First-principles data

DFT-PBEsol gives Hf2NiCu3Ga2 (11-20) (P3m1) (8.2 Å thick film) a work function Φ of 4.6 eV.

DFT-PBEsol predicts that YCu3Ga2 (10-10) (P63/mmc) (10.6 Å thick film) has a work function Φ of 4.4 eV.

DFT-r2SCAN predicts that the (010) surface of ScHf2NiCu2Al3 (Amm2) (22.3 Å film) has a work function Φ of 3.6 eV.

DFT-PBEsol gives MAX-phase Mo2GaC (10-10) (10.5 Å thick film) a work function Φ of 4.1 eV.

rMS-RPBEl gives the (11-20) face of palladium monoselenide (PdSe) (R3m) (10.6 Å thick film) a work function Φ of 5.0 eV.

DFT-r2SCAN predicts that Fe2Al3 (001) (I4/mmm) (7.1 Å thick film) has a work function Φ of 3.3 eV.

MS1 gives a sheet of NbMoS2Se2 (C2/m) (1 layer) (remark: doubtful) a work function Φ of 5.7 eV.

r2SCAN+SOC gives SrTl3 (111) (Pm-3m) (14.1 Å thick film) a work function Φ of 3.3 eV.

r2SCAN+SOC gives the (101) surface of V4WRu (P4/mmm) (11.3 Å film) a work function Φ of 3.9 eV.

DFT-PBEsol gives the (101) face of Ba-122 (barium iron arsenide) (3.7 Å thick film) a work function Φ of 4.2 eV. Measurements on BaFe2As2 (122-type iron arsenide, I4/mmm) find a work function of 1.8 eV ((001) face, photoemission spectroscopy).

DFT-HSE06 gives BaSn2Ge2 (100) (I4/mmm) (4.9 Å thick film) a work function Φ of 3.5 eV.

DFT-PBEsol predicts that TiIn2 (100) (Cmmm) (6.3 Å thick film) has a work function Φ of 4.2 eV.

DFT-HSE06 gives a (110) film of BaCaZn (≈11 Å thick, Ba → Sr substitution at the outermost Ba sites) a work function Φ of 2.8 eV.

WC gives Ba2Pt (11-20) (R-3m) (11.3 Å thick film) a work function Φ of 2.3 eV.

HISS predicts that a (110) film of MgIr8 (about 12 Å thick ({100} on the underlying cubic axes), with Pt for the outermost Ir) has a work function Φ of 5.3 eV.

r2SCAN+rVV10 gives TiIr2 (100) (Cmmm) (7.7 Å thick film) a work function Φ of 4.9 eV.

DFT-PBEsol gives a (100) film of La2ScGe2 (about 8 Å thick (on the ordered crystal's own axes)) a work function Φ of 2.6 eV.

DFT-HSE06 predicts that the (010) surface of MnCu2Zn6 (C2/m) (5.7 Å film) (remark: not the ground state) has a work function Φ of 4.2 eV.

OFR2 gives Nb2Ni2GeSi (010) (Pmc21) (14.2 Å thick film) a work function Φ of 4.1 eV.

DFT-r2SCAN predicts that Hf4In2BN (10-10) (P-3m1) (14.4 Å thick film) has a work function Φ of 3.8 eV.

DFT-HSE06 gives a (100) film of Zr2PdH2 (about 8 Å thick, with O for the outermost H) a work function Φ of 3.6 eV.

optB88-vdW gives Fe4Co (010) (Fmmm) (4.0 Å thick film) a work function Φ of 4.7 eV.

DFT-HSE06 gives a (10-11) film of Ba4Au3 (≈9 Å thick, Ba → La substitution at the outermost Ba sites) a work function Φ of 2.7 eV.

DFT-PBEsol predicts that the (110) surface of Fe2PtPdNi2 (P4/mmm) (11.1 Å film) has a work function Φ of 5.0 eV.